LDA run on L12 Pt₃Tm finished: energy of formation = -1.13 eV per atom [experiment: formation enthalpy = -364.4 kJ/mol, or -0.9442 eV/atom (powder, direct synthesis calorimetry)]
PET-OMat (a learned potential that was trained on PBE), at its own relaxed structure and not DFT's run on AlSc₂ (P6₃/mmc) finished: energy of formation = -0.35 eV per atom
PBEsol run on inverse spinel Fe₂NiO₄ (Imma) finished: energy of formation = -1.17 eV per atom [experiment: Fe2NiO4 (trevorite, Fd-3m): formation enthalpy = -258.1 kcal/mol, or -1.599 eV/atom]
B3LYP run on L12 ScPt3 (Pm-3m) finished: energy of formation = -1.21 eV per atom [experiment: formation enthalpy = -380 kJ/mol]